| compound | symmetry | functional | result | experiment |
|---|---|---|---|---|
| K$_{2}$PdS$_{2}$ (potassium palladium sulfide) | Immm | HSEsol | calculated least direct gap 2.83 eV; density 3.53 g/cm³; energy above competing phases -69 meV/atom | - |
| CsAs$_{4}$O$_{6}$F | P1 | rev-vdW-DF2 | calculated least direct gap 2.99 eV | - |
| Na$_{2}$HgCl$_{4}$ (sodium mercury chloride) | Cmmm | hybrid DFT (HSE06) | calculated least direct gap 3.75 eV | - |
| Cs$_{2}$SiF$_{6}$ | Fm$\bar{3}$m | hybrid DFT (HSE06) | calculated least direct gap 9.07 eV; density 3.69 g/cm³; energy above competing phases -90 meV/atom | - |
| ordered Sn$_{0.5}$Ge$_{0.5}$S | Pmc2$_{1}$ | r2SCAN+rVV10 | calculated least direct gap 1.44 eV | - |
| Cs$_{2}$P$_{4}$Se$_{11}$ | C2 | hybrid DFT (HSE06) | calculated least direct gap 2.50 eV | - |
| ZnVO$_{3}$ (zinc vanadium oxide) | Cmcm | hybrid DFT (HSE06) | calculated least direct gap 4.02 eV | - |
| Ba$_{2}$LaInSe$_{5}$ (barium lanthanum indium selenide) | Cmc2$_{1}$ | hybrid DFT (HSE06) | calculated least direct gap 1.96 eV | - |
| Rb$_{3}$LaF$_{6}$ (rubidium lanthanum fluoride) | P4$_{2}$/mcm | hybrid DFT (HSE06) | calculated least direct gap 7.02 eV | - |
| AcSI | R$\bar{3}$m | hybrid DFT (HSE06) | calculated least direct gap 4.23 eV | - |
| La$_{2}$O$_{2}$Te | I4/mmm | hybrid DFT (HSE06) | calculated least direct gap 3.05 eV | - |
| kotoite-type Mg$_{3}$B$_{2}$O$_{6}$ | - | PBE0 | calculated least direct gap 8.36 eV; density 3.10 g/cm³; energy above competing phases -12 meV/atom | density = 3.04 g/cm³ (kotoite, given as specific gravity) |
| Sr$_{2}$AgBi intermetallic | Fm$\bar{3}$m | DFT (r2SCAN) | calculated least direct gap 0.20 eV | - |
| La$_{3}$Te$_{2}$I$_{5}$ | P2$_{1}$/m | hybrid DFT (HSE06) | calculated least direct gap 1.91 eV | - |
| LuLiGe$_{2}$O$_{6}$ | R3 | hybrid DFT (HSE06) | calculated least direct gap 6.23 eV | - |
| Co3VO6 | R3 | r2SCAN+U | calculated least direct gap 1.45 eV | - |
| CaCl2 | P-3m1 | hybrid DFT (HSE06) | calculated least direct gap 6.92 eV | CaCl2 (Pnnm): band gap = 10.5 eV (single crystal, XPS and quantum yield) |
| RbLuAlF$_{7}$ (rubidium lutetium aluminum fluoride) | Cmcm | hybrid DFT (HSE06) | calculated least direct gap 8.75 eV | - |
| CaAlO(BO3) | P-6 | hybrid DFT (HSE06) | calculated least direct gap 6.41 eV | - |
| MgNa$_{2}$SiO$_{4}$ | Pc | hybrid DFT (HSE06) | calculated least direct gap 5.75 eV | - |
| Zn$_{2}$AgBS$_{4}$ | I$\bar{4}$ | hybrid DFT (HSE06) | calculated least direct gap 2.84 eV | - |
| SrCeSc$_{2}$O$_{6}$ (strontium cerium scandium oxide) | Pmc2$_{1}$ | DFT (r2SCAN) | calculated least direct gap 1.90 eV | - |
| PbHfO$_{3}$ (lead hafnium oxide) | Pnma | hybrid DFT (HSE06) | calculated least direct gap 3.45 eV | PbHfO3 (perovskite, Pbam): band gap = 3.4 eV (optical measurement) |
| Li$_{2}$CuN (lithium copper nitride) | Cmcm | hybrid DFT (HSE06) | calculated least direct gap 1.26 eV; density 3.58 g/cm³; energy above competing phases 16 meV/atom | - |